{"compound": "fcc Pt", "method": "r2SCAN meta-GGA", "bulk elastic modulus [GPa]": 274, "observed": "bulk modulus = 275.3 GPa"}
{"compound": "WGeSi", "space_group": "Cmmm, no. 65", "method": "DFT (PBE)", "ΔH_f [eV/atom]": -0.10}
{"compound": "Ga2NP", "space_group": "Pmn21", "system": "(100) surface, 7.0 Å film", "method": "DFT (PBEsol)", "γ_surf [J/m2]": 0.58}
{"compound": "(010)-oriented GaAlAs₂ surface", "space_group": "Cm, no. 8", "system": "6.0 Å film", "method": "DFT (PBEsol)", "theoretical E_g [eV]": 0.20}
{"compound": "(11-20)-oriented InGa₃C₃ surface", "space_group": "P-6m2, no. 187", "system": "3.4 Å film", "method": "DFT (PBEsol)", "γ_surf [J/m2]": 1.21}
{"compound": "ZnPS₃", "space_group": "C2/m, no. 12", "system": "two-dimensional structure, 1 layer", "method": "DFT-LDA", "CBM effective mass [mₑ]": 0.25}
{"compound": "Cd₃F₂Br₃Cl", "space_group": "Fmm2, no. 42", "method": "DFT (PBE)", "ΔH_f [eV/atom]": -1.30}
{"compound": "LiCdSn", "space_group": "P63/mmc", "system": "(11-20) surface, 7.2 Å film", "method": "DFT (PBEsol)", "work function [eV]": 4.36}
{"compound": "(110)-oriented HfCoIrSi₂ surface", "space_group": "Cmme, no. 67", "system": "9.5 Å film", "method": "DFT (PBEsol)", "γ_surf [J/m2]": 2.27}
{"compound": "PbC₂O₄", "space_group": "P-1, no. 2", "method": "LAK", "theoretical E_g^dir [eV]": 3.202}
{"compound": "CuS", "space_group": "P4₂/mmc, no. 131", "system": "silver-on-copper substitution, 1 in 16", "method": "DFT-LDA", "remark": "doubtful: it includes the strain energy of another functional's geometry", "energy of substitution [eV]": 0.30}
{"compound": "MgHgSe₂", "space_group": "R3m, no. 160", "system": "phosphorus-on-selenium substitution (next to 1 Hg and 3 Mg), 1 in 14", "method": "SCAN", "remark": "doubtful: it includes the strain energy of another functional's geometry", "energy of substitution [eV]": 2.41}
{"compound": "(110)-oriented NbP surface", "space_group": "I4₁md, no. 109", "system": "5.9 Å film", "method": "rSCAN", "remark": "doubtful: it includes the strain energy of another functional's geometry", "γ_surf [J/m2]": 2.27}
{"compound": "Hf₂TiCN₂", "space_group": "P3m1, no. 156", "method": "SevenNet-0 (machine-learned potential)", "c44 [GPa]": 138.5, "Voigt-Reuss-Hill Poisson ratio ν_VRH": 0.296, "polycrystalline longitudinal sound velocity [km s⁻¹]": 6.084, "v_t (polycrystal) [km s⁻¹]": 3.275, "Debye temperature from elastic wave velocities [K]": 485.7}
{"compound": "InGaSe₂", "space_group": "P6₃mc, no. 186", "system": "two-dimensional structure, 3 layers", "method": "DFT-LDA", "theoretical E_g [eV]": 0.60}
{"compound": "Li3AsO4", "space_group": "Pmn21", "system": "Cl substituting for O (site 3 of 3), 1 in 16", "method": "DFT (PBEsol)", "net spin magnetisation per cell [Bohr magnetons]": 1, "maximum site-projected spin moment [Bohr magnetons]": 0.142}
{"compound": "(001)-oriented Sc₂AlN₃ surface", "space_group": "Cmcm, no. 63", "system": "6.5 Å film", "method": "PET-OMat-S (machine-learned potential)", "γ_surf [J/m2]": 1.05}
{"compound": "hcp Fe", "space_group": "P63/mmc", "system": "(10-10) surface, 8.5 Å film", "method": "revPBE", "remark": "doubtful", "work function [eV]": 4.38, "observed": "Fe (α, Im-3m): work function = 4.5 eV (thermionic)"}
{"compound": "CdI2-type GeI₂", "system": "two-dimensional structure, 3 layers", "method": "HSE06@PBE", "theoretical E_g^dir [eV]": 2.779, "observed": "bulk GeI2 (P-3m1): band gap = 2.59 eV (optical measurement)"}
{"compound": "reidite (ZrSiO₄)", "space_group": "I4₁/a, no. 88", "system": "(001) face, 8.0 Å film", "method": "DFT (PBE)", "γ_surf [J/m2]": 0.84}
{"compound": "ScAl₂As₃", "space_group": "P-6m2, no. 187", "system": "lead-on-aluminum substitution, 12.5% Pb", "method": "RPBE", "DOS near E_F (about ±0.4 eV) [states/eV per atom]": 0.322}
{"compound": "theta-Al₂O₃", "method": "DFT (PBE)", "ΔH_f [eV/atom]": -2.97, "observed": "Al2O3 (α, R-3c): formation enthalpy = -1675.7 kJ/mol"}
{"compound": "GaAlS₃", "space_group": "Cc, no. 9", "method": "r2SCAN meta-GGA", "length of lattice vector a [Å]": 11.26, "b lattice parameter [Å]": 6.465, "c-axis lattice parameter [Å]": 7.032, "mass per unit volume [g/cc]": 2.929, "mean distance to the closest neighbouring atom [Å]": 2.230, "conventional-cell β [degrees]": 121.3}
{"compound": "In₂Ga₂AlP₅", "space_group": "Cm, no. 8", "system": "neutral vacancy on the phosphorus sublattice (site 5 of 5), 30-atom cell", "method": "DFT (PBEsol)", "mean outward NN displacement Δr around the defect [Å]": -0.151, "maximum host-atom displacement Δr_max [Å]": 0.740}
{"compound": "Bi₂NbVO₈", "space_group": "I-4m2, no. 119", "method": "PET-OMat-S (machine-learned potential)", "Voigt–Reuss–Hill shear modulus [GPa]": 33.06, "VRH Young's modulus [GPa]": 90.37, "highest Γ-point phonon frequency of the simulation cell [1/cm]": 851.2, "Voigt-Reuss-Hill Poisson ratio ν_VRH": 0.367, "polycrystalline longitudinal sound velocity [km s⁻¹]": 5.056, "v_t (polycrystal) [km s⁻¹]": 2.318}
{"compound": "(010)-oriented SnGeO₄ surface", "space_group": "Cmmm, no. 65", "system": "6.6 Å film", "method": "DFT (PBEsol)", "EA [eV]": 6.38}
{"compound": "Hf₂S₃Te", "space_group": "P3m1, no. 156", "system": "neutral oxygen at an interstitial site, 24-atom cell, from the pure elements", "method": "DFT (PBE)", "remark": "doubtful: it includes the strain energy of another functional's geometry", "formation enthalpy [eV]": -1.20}
{"compound": "(11-20)-oriented Pb₂SSe surface", "space_group": "R-3m, no. 166", "system": "8.5 Å film", "method": "revPBE", "ionization energy [eV]": 4.51}
{"compound": "(110)-oriented LaNO₄ surface", "space_group": "I4₁/amd, no. 141", "system": "10.0 Å film", "method": "PBE0@PBE", "ionization energy [eV]": 7.86}
{"compound": "(100)-oriented Ga₃PBi₂ surface", "space_group": "Imm2, no. 44", "system": "8.5 Å film", "method": "DFT (PBE)", "ionization energy [eV]": 4.41}
{"compound": "GaAl₂PAs₂", "space_group": "P3m1, no. 156", "method": "DFT (PBEsol)", "length of lattice vector a [Å]": 3.964, "c-axis lattice parameter [Å]": 9.698, "mass per unit volume [g/cc]": 3.832, "mean distance to the closest neighbouring atom [Å]": 2.411, "shortest interatomic distance [Å]": 2.375}
{"compound": "Hf₂ZrSe₃Te₃", "space_group": "Cm, no. 8", "system": "arsenic-on-tellurium substitution (next to 3 Hf), 16.7% As", "method": "DFT-LDA", "remark": "doubtful: the average over energy may be far from the value at the Fermi level itself, and can even change the other way", "DOS near E_F (about ±0.4 eV) [states/eV per atom]": 0.270}